DFT results

BeZn<sub>3</sub>Te<sub>4</sub> (space group #215), +1.5% (001) biaxial strain
functional: HSE06
calculated smallest direct gap: 2.551 eV

CsK2Sb (space group Fm-3m), -3% biaxial strain in the (001) plane
functional: HSE06
calculated smallest direct gap: 1.649 eV
experimental value: unstrained CsK2Sb (Fm-3m): band gap 1.0 eV

YGa4AlN6 (space group P3m1)
functional: r²SCAN
calculated smallest direct gap: 2.338 eV

Cu<sub>2</sub>CdSnSe<sub>3</sub>Te (space group #8), -1% (010) biaxial strain
functional: r²SCAN0
calculated smallest direct gap: 1.436 eV

K2NiF4-type Cs<sub>2</sub>CdCl<sub>4</sub>
functional: r²SCAN
calculated smallest direct gap: 4.187 eV

AcBr<sub>2</sub>I (space group #63), uniaxial strain ε = +1% along [010]
functional: PBE0
calculated smallest direct gap: 4.661 eV

stannite Cu<sub>2</sub>CdGeSe<sub>4</sub>
functional: HSE06
calculated smallest direct gap: 0.874 eV
experimental value: band gap 1.29 eV (300 K)

SrCaO<sub>2</sub> (space group #123), in the CaCdO<sub>2</sub> lattice
functional: evGW0@r²SCAN
calculated smallest direct gap: 5.589 eV